Fe2PCl (P4mm), +1% uniaxial strain along [110] by rev-vdW-DF2 -> lattice constant a 3.457 Å, c 5.640 Å, crystal density 4.389 g/cm³, average nearest-neighbour interatomic distance 2.312 Å, shortest center-to-vertex distance in the P coordination polyhedron 2.282 Å, distance from P to its farthest first-shell neighbor 2.282 Å
CoAgCuAl (I-4m2, No. 119) by PBEsol -> lattice constant a 3.659 Å, c 7.780 Å, crystal density 8.205 g/cm³, average nearest-neighbour interatomic distance 2.587 Å, shortest center-to-vertex distance in the Ag coordination polyhedron 2.587 Å, distance from Ag to its farthest first-shell neighbor 2.670 Å
Ru4Ir (P-3m1, No. 164), uniaxially strained by -1.5% along [0001] by PBE -> lattice constant a 2.738 Å, c 21.26 Å, crystal density 14.35 g/cm³, average nearest-neighbour interatomic distance 2.636 Å, shortest center-to-vertex distance in the Ir coordination polyhedron 2.663 Å, distance from Ir to its farthest first-shell neighbor 2.738 Å
CuGaAsCl (I212121), -2.4% biaxial strain in the (100) plane by PBE -> lattice constant a 5.933 Å, length of lattice vector b 5.815 Å, c 10.50 Å, crystal density 4.468 g/cm³, average nearest-neighbour interatomic distance 2.402 Å, shortest center-to-vertex distance in the Ga coordination polyhedron 2.405 Å
LiAg2Al (Fm-3m, No. 225) by PBEsol -> lattice constant a 6.238 Å, crystal density 6.833 g/cm³, average nearest-neighbour interatomic distance 2.701 Å [expt.: a = 6.316 Å (diffraction)]
VSn2S6 (P-3m1, No. 164) by PBE+D3(BJ) -> lattice constant a 3.550 Å, c 17.01 Å, crystal density 4.301 g/cm³, average nearest-neighbour interatomic distance 2.509 Å, shortest center-to-vertex distance in the S coordination polyhedron 2.425 Å, distance from S to its farthest first-shell neighbor 2.552 Å
LiCrS2 (C2/m, No. 12), uniaxially strained by +1% along [001] by PBEsol -> lattice constant a 5.807 Å, length of lattice vector b 3.438 Å, c 6.017 Å, crystal density 3.403 g/cm³, average nearest-neighbour interatomic distance 2.421 Å, shortest center-to-vertex distance in the Li coordination polyhedron 2.550 Å [expt.: unstrained LiCrS2 (ordered NiAs type, P-3m1): density = 3.26 g/cm³ (X-ray density, X-ray diffraction)]
Ge3Si2C3 (Pm, No. 6), +1.6% (100) biaxial strain by PBEsol -> lattice constant a 4.766 Å, length of lattice vector b 3.403 Å, c 6.901 Å, crystal density 4.601 g/cm³, average nearest-neighbour interatomic distance 1.865 Å, shortest center-to-vertex distance in the C coordination polyhedron 1.552 Å
LiCo2OF3 (R3m) by PBE+U -> lattice constant a 6.022 Å, c 15.12 Å
SnPd4Te5Se5 (P3m1, No. 156) by r2SCAN+rVV10 -> lattice constant a 3.945 Å, c 25.86 Å, crystal density 7.514 g/cm³, average nearest-neighbour interatomic distance 2.675 Å, shortest center-to-vertex distance in the Se coordination polyhedron 2.570 Å, distance from Se to its farthest first-shell neighbor 2.590 Å
TiRuO3 (R3c, No. 161) by r2SCAN -> lattice constant a 4.880 Å, c 14.94 Å, crystal density 6.367 g/cm³, average nearest-neighbour interatomic distance 1.962 Å, shortest center-to-vertex distance in the Ti coordination polyhedron 1.939 Å, distance from Ti to its farthest first-shell neighbor 2.109 Å
ordered PbHf0.5Zr0.5O3 (R3m, No. 160) by PBEsol -> lattice constant a 5.842 Å, c 14.53 Å, crystal density 9.051 g/cm³, average nearest-neighbour interatomic distance 2.108 Å, shortest center-to-vertex distance in the Zr coordination polyhedron 2.033 Å, distance from Zr to its farthest first-shell neighbor 2.166 Å